First-principles data

compound  symmetry  case  method  calculated energy band gap [eV]  observed
zinc tin selenide (Zn₂SnSe₄)  P-42m  -  HSEsol  1.37  -
PtAuCuIn  I-4m2  (100) surface, 8.0 Å film  r²SCAN+SOC  0.00  -
Y₂Zn₂Al intermetallic  P4/mbm  (1 0 0) surface, t_film = 13.8 Å  HSE12  0.00  -
In2SeS  P2/m  (100) surface, 13.9 Å film  HSE03+SOC  0.00  -
BaSe3  Cmcm  (001) surface, 5.8 Å film  HSE06 hybrid DFT  1.79  bulk BaSe3 (P-421m): band gap = 1.6 eV (powder, optical absorption edge)
cadmium zinc selenide (Cd₂ZnSe₃)  -  slab cut parallel to the (110) plane, t_film ≈ 8 Å, surface ∥ parent {21-30}_hex, Te replacing the outermost Se  HSE12  2.90  -
titanium germanide (TiGe)  Cmcm  -  optB86b-vdW  0.00  -
strontium platinum germanide (SrPt₂Ge)  P6₃/mmc  (10-10) surface, t_film = 3.8 Å  WC  0.00  -
palladium platinum silver oxide (Pd₂PtAgO₆)  Cmmm  -  PBEsol+DMFT  0.00  -
Ti₂NbRh₃ intermetallic  P4/mmm  (1 1 0) surface, t_film = 4.1 Å  HSE06 hybrid DFT  0.00  -
SrCa₃Zn₂ intermetallic  P4mm  (1 1 0) surface, t_film = 10.5 Å  r2SCAN meta-GGA  0.00  -
As1 Rh1 Te1(1 0 0)  Pca2₁  t_film = 9.2 Å  HSE06 hybrid DFT  0.42  -